Calculated properties

Task: estimate the HSE result for orthorhombic K₂CdO₂ in Pbcn, #60.
Answer: calculated bandgap energy 2.73 eV

Q: What does r2SCAN+U give for monoclinic LiBaCrF₆ in P2₁/c, #14?
A: The calculated bandgap energy is 4.14 eV.

Task: estimate the HSE result for tetragonal MnCrGeO₆ in P4₂nm, #102.
Answer: calculated bandgap energy 2.17 eV

Task: estimate the r²SCAN result for orthorhombic Pd₄Zn₈In in Pmm2, #25.
Answer: calculated bandgap energy 0.00 eV

Q: What does r²SCAN give for NiCo8S8 in Fm-3m?
A: The calculated bandgap energy is 0.00 eV.

Task: estimate the r2SCAN+rVV10 result for triclinic Y₃CBr₅ in P1̄, #2.
Answer: calculated bandgap energy 0.55 eV

Q: What does HSE give for C12H13CuN3O8 in P-1?
A: The calculated bandgap energy is 3.65 eV.

Task: estimate the r²SCAN result for ZrCoAl in P-62m.
Answer: calculated bandgap energy 0.00 eV

When SiO2 (phase not stated) is measured, the band gap is 9.0 eV (indirect).
Task: estimate the HSE result for monoclinic SiO₂ in Cc, #9.
Answer: calculated bandgap energy 7.50 eV

Task: estimate the r2SCAN+U result for triclinic Rb₃TiF₆ in P1̄, #2.
Answer: calculated bandgap energy 2.06 eV

Task: estimate the HSE result for rhombohedral Mg₂GaAs in R3̄m, #166.
Answer: calculated bandgap energy 0.00 eV

Q: What does r²SCAN give for trigonal Ba₂Mg₁₂Ga₇ in P3̄, #147?
A: The calculated bandgap energy is 0.00 eV.

Q: What does HSE give for orthorhombic Ba₃SiBr₂ in Immm, #71?
A: The calculated bandgap energy is 0.21 eV.

Task: estimate the r²SCAN result for monoclinic BaLa₂(Te₃O₈)(TeO₃)₂ in C2/c, #15.
Answer: calculated bandgap energy 3.71 eV

Task: estimate the HSE result for tetragonal KBrF in I4/mmm, #139.
Answer: calculated bandgap energy 3.19 eV

Q: What does HSE give for monoclinic Sr₃ZnBi in C2/m, #12?
A: The calculated bandgap energy is 0.00 eV.

Task: estimate the HSE result for cubic Ba₂YVO₆ in Fm3̄m, #225.
Answer: calculated bandgap energy 2.84 eV

Task: estimate the HSE result for rhombohedral Y₆CmO₁₂ in R3̄, #148.
Answer: calculated bandgap energy 1.83 eV

Q: What does HSE give for trigonal LiBiHgF₆ in P3̄1c, #163?
A: The calculated bandgap energy is 4.29 eV.

Q: What does HSE give for monoclinic AcSbS₃ in P2₁/m, #11?
A: The calculated bandgap energy is 2.54 eV.

In the lab, PbTe (Fm-3m) shows a band gap of 0.29 eV (powder, diffuse reflectance).
Q: What does HSE give for B2 PbTe?
A: The calculated bandgap energy is 0.00 eV.

Q: What does r2SCAN+rVV10 give for tetragonal LaYO₂I₂ in P4mm, #99?
A: The calculated bandgap energy is 3.75 eV.

Task: estimate the HSE result for trigonal RbAgNiF₆ in P312, #149.
Answer: calculated bandgap energy 2.04 eV

Task: estimate the r²SCAN result for tetragonal La₂RhPt₄Ga₃ in P4̄m2, #115.
Answer: calculated bandgap energy 0.00 eV

Q: What does r²SCAN give for triclinic Ag₅CuF₆ in P1̄, #2?
A: The calculated bandgap energy is 0.00 eV.

Task: estimate the HSE result for rhombohedral CaBi₂FeO₆ in R3, #146.
Answer: calculated bandgap energy 1.08 eV

Q: What does HSE give for cubic K₃SbS₄ in I4̄3m, #217?
A: The calculated bandgap energy is 3.37 eV.

Task: estimate the HSE result for FeSe3O9 in Cc.
Answer: calculated bandgap energy 2.11 eV

Task: estimate the HSE result for IrSeCl in P3m1.
Answer: calculated bandgap energy 2.56 eV

Task: estimate the r²SCAN result for trigonal BaSrAl₂Si₂ in P3̄m1, #164.
Answer: calculated bandgap energy 0.00 eV

Task: estimate the r²SCAN result for LaCuGe3 in P2/m.
Answer: calculated bandgap energy 0.00 eV

Task: estimate the HSE result for trigonal Gd₃AsS₂ in P3̄m1, #164.
Answer: calculated bandgap energy 0.00 eV